First-principles data

At the DFT-PBEsol level, an isolated sheet of S₂W (strained +2% along both in-plane axes) shows a strain energy of 13.26 meV per atom and an avg. in-plane σ2D (tension > 0) of 3.571 N/m.
According to PET-OMAD-S (machine-learned potential), Al₃C₃Sc (space group #194) (+1.5% biaxial strain parallel to (0001)) has a minimum optical phonon frequency ω_min at the Γ point (imaginary modes negative) of 60.74 cm-1.
At the DFT-PBE level, Co₃Ni₃Ru₂ (space group #99) shows an atomic volume of 11.7 Å3/atom.
At the DFT (LDA) level, Li2TaNbO6 (space group C2/c) (remark: doubtful: it includes the strain energy of another functional's geometry) shows an energy relative to the C2 ordering of -0.459 meV per atom.
According to DFT-PBEsol, As₂BaCdSr (space group #156) has an atomic volume of 29.9 Å3/atom.
At the PET-OMAD-S (machine-learned potential) level, AlInSb₂ (space group #115) (-0.75% uniaxial strain parallel to [001]) (remark: without LO-TO splitting) shows an ω_max(Γ) of 305 cm-1.
According to PBEsol0, CdHgSe₂ (space group #115) has a calculated smallest direct gap of 0.900 eV.
According to DFT-r2SCAN, Ta2O5 (space group Pmmn) (-2.25% uniaxial strain along [010], other dimensions held) has a mh* (harmonic average over directions) of 2.175 mₑ, a strain energy of 8.256 meV per atom and a uniaxial stress σ (positive in tension) of -8.577 GPa.
According to DFT (LDA), Al₇As₈Ga (space group #6) has an average nearest-neighbor distance at the 4-coordinate Al site of 2.443 Å.
At the DFT-PBEsol level, Cl₆CuInRb₂ (space group #225) shows an atomic volume of 25.0 Å3/atom.
At the DFT-r2SCAN level, D022 NbAl3 (space group I4/mmm) (+1.2% uniaxial strain along [001]) shows a calculated VBM–CBM gap of 0.00 eV. When unstrained NbAl3 (tI8 (Al3Ti type), I4/mmm) is measured, the band gap is 0 eV (a metal, no gap).
According to PET-OMAD-S (machine-learned potential), cubic HfO₂ has an atomic volume of 10.6 Å3/atom. As measured, HfO2 (Fm-3m) has a volume of 11.15 Å³/atom (diffraction).
At the DFT-PBEsol level, NiRh₅Ti₄ (space group #123) (with the lattice vectors of Ti₄Co₅Ni) shows a density of states within about 0.2 eV of the Fermi energy of 0.847 states/eV per atom.
According to DFT-PBE, Al₂AsGa₄N₈Y (space group #119) (with the lattice vectors of YScGa₄Al₂N₈) has a density of states within about 0.4 eV of the Fermi energy of 0.060 states/eV per atom.
At the MACE-MPA-0+D3(BJ) (machine-learned potential) level, MoSSe (space group P-6m2) (-1.6% biaxial strain in the (0001) plane) shows a strain energy of 8.946 meV per atom and a mean in-plane stress (negative in compression) of -4.868 GPa.
At the PET-MAD-S 1.6 (machine-learned potential) level, As₂Mo₂O (space group #166) (-1.5% uniaxial strain parallel to [0001]) shows a strain energy of 2.547 meV per atom and a uniaxial stress σ (positive in tension) of -2.817 GPa.
According to DFT-PBEsol, InN₄Sc₃ (space group #65) (+1.2% biaxial strain parallel to (001)) has a longest N–neighbour distance in the first coordination sphere of 2.361 Å and a strain along the (001) plane normal of -0.572 %.
According to SCAN, GeSi4C4Sn (space group P3m1) (+2% biaxial strain in the (10-10) plane) has a density of states within about 0.2 eV of the Fermi energy of 0.117 states/eV per atom.
According to DFT-r2SCAN, CsGeI₃ (space group #160) has a single-crystal elastic constant C33 of 13.76 GPa, a single-crystal elastic constant C44 of 5.77 GPa, a Poisson's ratio from the Hill-averaged bulk and shear moduli of 0.225, a polycrystalline longitudinal sound velocity of 2.038 km/s, a polycrystalline transverse sound velocity of 1.214 km/s and a θD from the mean sound velocity of 113.2 K.
According to DFT-PBE, Al₂CuRh (space group #10) (with the lattice vectors of NiCuAl₂) has a density of states within about 0.2 eV of the Fermi energy of 0.327 states/eV per atom and a mean Fermi speed of 7.138 10⁵ m/s.
According to DFT-r2SCAN, L10 NiZn (space group P4/mmm) (+1% biaxial strain in the (001) plane) has a density of states within about 0.2 eV of the Fermi energy of 0.291 states/eV per atom and a mean Fermi speed of 7.685 10⁵ m/s.
At the SevenNet-l3i5 (machine-learned potential) level, Y2AgCuCl8 (space group P-4) shows a single-crystal elastic constant C44 of 4.52 GPa.
According to DFT (LDA), FeNi₂Ti₂Zr (space group #11) (+2% equibiaxial strain in (001), other strain components zero) has a density of states within about 0.4 eV of the Fermi energy of 0.811 states/eV per atom.
At the DFT-PBE level, LuO₄Ta (space group #7) shows a mh* (harmonic average over directions) of 2.634 mₑ.
According to DFT-PBEsol, CoMgO₂ (space group #166) has an electronic DOS g(EF) of 0.678 states/eV per atom, a mean Fermi speed of 1.430 10⁵ m/s, a spin polarization near EF of -100 % and a maximum local spin moment of 2.501 μB.
At the DFT-PBE level, AgC₂ZnZr (space group #119) (-2.4% biaxial strain parallel to (001)) shows a strain along the (001) plane normal of 1.746 %.
According to DFT (LDA), S₃Se₃Te₂Zr₄ (space group #6) (with the lattice vectors of Mo₄S₃Se₃Te₂) has a density of states within about 0.4 eV of the Fermi energy of 0.700 states/eV per atom.
According to r²SCAN+rVV10, Zr2Sn2S7Se (space group P3m1) has an atomic volume of 23.4 Å3/atom.
According to PBE0@PBE, C₆GeSi₅ (space group #156) (with the lattice vectors of PbSi₅C₆) has a calculated smallest direct gap of 4.719 eV.
According to MACE-MPA-0 (machine-learned potential), CeRuSi (space group #129) has a ΔEf of -0.76 eV/atom.
According to PET-MAD-S 1.6 (machine-learned potential), γ-N₃Nb₄ (shear strain of +2.4% between the [110] and [001] directions) has a strain energy of 0.599 meV per atom and a shear component of the stress tensor of 1.167 GPa.
At the MACE-MPA-0 (machine-learned potential) level, BaF₆Sn (space group #148) (remark: doubtful) shows an atomic volume of 24.7 Å3/atom.